DFT (PBE) run on MoCrNi2 (space group P4/mmm), +2.4% biaxial strain in the (001) plane, other dimensions held (remark: doubtful) finished: avg. NN distance rNN = 2.557 Å, shortest Mo–neighbor distance in the first coordination shell = 2.612 Å, longest Mo bond length in the first coordination shell = 2.731 Å
DFT (PBEsol) run on monoclinic Mg₃CdF₈ (space group C2/m) finished: mean atomic volume = 12 Å³/atom
DFT (PBEsol) run on monoclinic AlLuO₃ (space group P2₁/m) finished: average distance from the Al site to its 6 nearest neighbors = 1.977 Å
DFT (PBE) run on PdPt2Co3O6 (space group C2/m), +2.4% biaxial strain in the (001) plane finished: calculated band-gap energy = 0.0 eV
optB88-vdW run on WMoO₄, 2D form finished: mh* (harmonic average over directions) = 0.799 mₑ
CHGNet 0.3.0 (machine-learned potential) run on MgCaO2 (space group R-3m), -2% biaxial strain in the (11-20) plane finished: elastic strain energy = 6.431 meV atom⁻¹, average in-plane stress (tensile positive) = -4.457 GPa
DFT (PBE) run on rhombohedral ScGaAl₂O₆ (space group R3) finished: calculated band-gap energy = 4.2 eV
PET-MAD-S 1.6 (machine-learned potential) run on cubic IrInP (space group F4̄3m) finished: C11 = 172.9 GPa, C12 = 126.6 GPa, C44 = -10.78 GPa
DFT (PBEsol) run on cubic Na₂KVF₆ (space group Fm3̄m) finished: ρ = 2.532 g cm⁻³, avg. NN distance rNN = 2.208 Å, cell length a = 8.689 Å, average distance from the Na site to its 12 nearest neighbors = 3.082 Å
DFT (PBEsol) run on orthorhombic Ni₂GeSi (space group Pmn2₁), +1.5% uniaxial strain along [001], other dimensions held finished: avg. NN distance rNN = 2.302 Å, shortest Ni–neighbor distance in the first coordination shell = 2.264 Å, longest Ni bond length in the first coordination shell = 2.822 Å
PET-OMat-S (machine-learned potential) run on monoclinic Sn₆SSe₂Te₃ (space group C2/m) finished: mean atomic volume = 30 Å³/atom
DFT (PBE) run on Ruddlesden-Popper barium orthostannate, -3.6% biaxial strain in the (001) plane, other dimensions held (remark: without LO-TO splitting) finished: highest phonon wavenumber at q = 0 (without LO–TO splitting) = 697 cm⁻¹
DFT-LDA run on trigonal Hg₂SeTe (space group P3m1) finished: lowest ω_opt(Γ) (< 0 if imaginary) = 17.77 cm⁻¹
DFT (PBE) run on tetragonal LiBiGe₂O₆ (space group P4/mmm), at 12 GPa finished: cell length a = 3.699 Å, unit cell dimension c = 7.522 Å, ρ = 7.378 g cm⁻³, avg. NN distance rNN = 1.995 Å, shortest Ge–neighbor distance in the first coordination shell = 1.782 Å, longest Ge bond length in the first coordination shell = 1.979 Å
DFT (PBEsol) run on tetragonal ZrZn₂Al (space group P4/mmm) finished: ρ = 6.371 g cm⁻³, avg. NN distance rNN = 2.831 Å, cell length a = 4.004 Å, unit cell dimension c = 4.047 Å, average distance from the Al site to its 12 nearest neighbors = 2.842 Å
r2SCAN meta-GGA run on WMo3N2 (space group P-4m2), P-4m2 order with 33% unlike pairs finished: density of states N(E) averaged over approximately EF ± 0.4 eV = 0.601 states/eV per atom, total-energy difference E − E(ordered Pmm2) = 0.873 meV atom⁻¹
DFT-LDA run on rhombohedral Ba₂C (space group R3̄m), on the lattice of Ba2N finished: mean carrier speed at the Fermi energy = 1.751 10⁵ m/s
DFT-LDA run on hexagonal ZrMoSe₄ (space group P6̄m2) finished: mean atomic volume = 21 Å³/atom
rVV10+SOC run on cubic cesium germanium iodide finished: mean atomic volume = 42 Å³/atom [observed: CsGeI3 (R3m): volume = 42.79 Å³/atom (293 K, diffraction)]
r2SCAN meta-GGA run on CdSnO3 (space group R32) finished: average electron effective mass = 0.19 mₑ
SevenNet-l3i5+D3(BJ) (machine-learned potential) run on monoclinic ZrPtP₂Br₂ (space group Pm) (remark: doubtful: it relaxed to a cell whose proportions differ from the given one's by over 8%) finished: ΔHf = -0.8 eV/atom
HSE06@PBE run on rhombohedral H₂TaNbO₆ (space group R3) finished: calculated direct gap Eg,dir = 4.657 eV
DFT (PBE) run on tetragonal LiMnAs (space group P4/nmm) finished: calculated direct gap Eg,dir = 0.559 eV
DFT (PBEsol) run on L12 Pt₃Fe (space group Pm3̄m) (remark: not the ground state) finished: C44 = 114.4 GPa, maximum spin magnetic moment on a single atom = 3.197 Bohr magnetons, polycrystalline transverse sound velocity = 2.214 km/s, Debye temperature ΘD from the average sound velocity = 304.7 K [observed: ordered moment = 3.3 μB (for Fe, neutron diffraction)]
DFT (PBEsol) run on orthorhombic lanthanum vanadite (LaVO₃) (space group Pnma), -0.5% biaxial strain in the (001) plane finished: magnetic moment per atom = 0.4 μB/atom
SevenNet-l3i5 (machine-learned potential) run on monoclinic Y₅LuTa₂O₁₄ (space group C2/m) finished: polycrystalline shear modulus in the Voigt-Reuss-Hill approximation = 70.49 GPa, aggregate Young's modulus Y (VRH) = 181.2 GPa, Poisson's ratio (Hill) = 0.285, polycrystalline P-wave velocity = 5.869 km/s, polycrystalline transverse sound velocity = 3.217 km/s, Debye temperature ΘD from the average sound velocity = 450.0 K
DFT (PBE) run on TiTlAlAs2 (space group P-4m2) finished: ΔHf = -0.2 eV/atom
SCAN run on cubic lead(IV) iodide (PbI₄) (space group P4̄3m) finished: density of states N(E) averaged over approximately EF ± 0.2 eV = 0.731 states/eV per atom
HSE06@PBE run on KLaHf2O6 (space group I-42m), +3% uniaxial strain along [001], other dimensions held finished: calculated band-gap energy = 6.0 eV
PET-OMat-S (machine-learned potential) run on Mg3FeB8 (space group Cmmm) finished: mean atomic volume = 9 Å³/atom
DFT (PBEsol) run on AuSb2 (space group Fm-3m) finished: density of states N(E) averaged over approximately EF ± 0.2 eV = 0.329 states/eV per atom, C11 = 93.96 GPa, C12 = 79.21 GPa, C44 = -8.06 GPa
DFT (PBE) run on rhombohedral zinc metasilicate (ZnSiO₃) (space group R32) finished: C33 = 407.1 GPa, C44 = 77.69 GPa